Computed values

- intermetallic Ba2Mg (I4/mmm, #139), keeping the Ba2Al lattice: LDA (remark: doubtful: it relaxed to a cell whose proportions differ from the given one's by over 8%) calculated E_g 0.00 eV
- Sc3HfSn2N2 (P3m1): r2SCAN V/N 16.8 Å³ per atom
- Si2CGe (P3m1, #156), under biaxial strain of +0.8% in the (0001) plane: r2SCAN+SOC density of states within about 0.2 eV of the Fermi energy 0.171 states/eV per atom, average electron speed at the Fermi level 4.404 10⁵ m/s, E_strained − E_unstrained 1.389 meV/atom, mean in-plane stress σ_∥ (positive = tensile) 1.842 GPa
- intermetallic HfZrPdZn (P4mm, #99): LDA (remark: doubtful: it includes the strain energy of another functional's geometry) E_f -0.43 eV atom⁻¹
- CuInSe2 (copper indium selenide) (P3m1, #156): LDA (remark: without LO-TO splitting) top zone-centre optical mode 235 cm⁻¹ [experiment: CuInSe2 (I-42d): highest zone-centre phonon = 212 cm⁻¹ (unpolarised far-infrared reflectivity)]
- BaCaAgBi (F-43m): WC E_f -0.61 eV atom⁻¹
- BiGa3Te6 (bismuth gallium telluride) (R3m, #160), keeping the BiSb3Te6 lattice: TASK density of states within about 0.2 eV of the Fermi energy 0.231 states/eV per atom
- Si (P21/m, #11), under 4 GPa pressure: PBEsol V/N 19.7 Å³ per atom [experiment: Si (Fd-3m) at ambient pressure: volume = 20.02 Å³/atom (diffraction)]
- Pd4Se (P-421c), -1% biaxial strain in the (001) plane: r2SCAN V/N 15.7 Å³ per atom
- B3N2P (I-4m2), at 9 GPa: r2SCAN lowest zone-center optical phonon frequency (negative if imaginary) 369.8 cm⁻¹
- ordered BaSe0.25Te0.75 (Cmmm, #65), under biaxial strain of -1.6% in the (001) plane: PBEsol lowest zone-center optical phonon frequency (negative if imaginary) 39.39 cm⁻¹, one-third of the trace of the high-frequency dielectric tensor 6.206, direction-averaged n(0) 2.491
- intermetallic NbRuRhCu (Pmmm, #47): HSEsol calculated E_g 0.00 eV
- ordered In0.6Al0.4P0.8Sb0.2 (R3m, #160): optB88-vdW V/N 26.0 Å³ per atom
- Mn4CN (Fdd2, #43): PET-OMat-S (machine-learned potential) polycrystalline shear wave velocity 3.639 km s⁻¹, Debye temperature (elastic) 560.8 K
- wurtzite BP (P63mc): vdW-DF3-opt2 relative energy vs. the sphalerite-type polymorph 12.89 meV/atom
- Au2HgCl2Br2 (C2, #5), keeping the Ag2HgCl2Br2 lattice: HSE06 calculated E_g 2.57 eV